Calculated properties

Crystal, Space group, Case, Functional, Remark, Result, experiment
In5GaP6, P31m, -, PET-OMAD-S (machine-learned potential), -, B0 66 GPa, -
GaVC2, P3m1, -2.25% uniaxial deformation along [0001], GGA-PBE, -, calculated band gap 0.31 eV, -
WMoSe3Te, P3m1, -, rev-vdW-DF2, -, enthalpy of formation -0.49 eV atom⁻¹, -
CSi5, Imm2, -, GGA-PBEsol, -, enthalpy of formation 0.12 eV atom⁻¹, -
1T-hafnium diselenide, -, -1.6% (0001) biaxial strain, optB88-vdW, -, lowest zone-centre optic mode frequency (negative when imaginary) 91.97 1/cm, -
SrSiP, R3, using the SrSiAs cell parameters, r2SCAN meta-GGA, -, calculated band gap 0.00 eV, -
GeSnS2Se2, -, "two-dimensional crystal, in-plane strain: +2.4%, biaxial", PET-OMAD-S (machine-learned potential), without LO-TO splitting, ω_max(Γ) 324 1/cm, -
NaCrTeS4, P2/m, -, GGA-PBE, -, shortest S–neighbor distance in the first coordination shell 2.436 Å; longest S–X distance (X = first-shell neighbor) 2.975 Å, -
hexagonal titanium diboride, -, at 16 GPa, r2SCAN meta-GGA, -, volume 8.1 Å3/atom, TiB2 (P6/mmm) at ambient pressure: volume = 8.55 Å³/atom (diffraction)
Pb2SnTiO6, P4mm, "-4.5% biaxial strain in the (001) plane, other dimensions held", GGA-PBEsol, -, calculated band gap 2.26 eV, -
silver sulfide (Ag2S), Cmcm, -, HSE06@PBE, -, "calculated direct gap Eg,dir 2.136 eV", Ag2S (P21/c): band gap = 1.1 eV (approximate value)
Zn5S2Se2Te, I-4m2, +3% uniaxial deformation along [001], GGA-PBEsol, -, E_strain 2.888 meV atom⁻¹; applied uniaxial stress (σ > 0 for tension) 1.531 GPa, -
2H delafossite copper gallium oxide, -, "(11-20) in-plane biaxial strain of +1%, no out-of-plane cell relaxation", DFT-LDA, -, E_strain 3.276 meV atom⁻¹; avg. in-plane stress (+ = tension) 5.011 GPa, -
Li2Al2SiGe3O12, P1, +1.6% uniaxial deformation along [100], rSCAN, -, calculated band gap 4.22 eV, -
tetragonal BaTiO3, P4mm, -2% uniaxial strain along [100], GW (G0W0 from PBE), -, "calculated direct gap Eg,dir 3.939 eV", "unstrained BaTiO3 (P4mm): smallest direct gap = 3.05 eV (298 K, optical absorption)"
Ge2Si, I-4m2, -, SevenNet-0 (machine-learned potential), -, volume 22.4 Å3/atom, -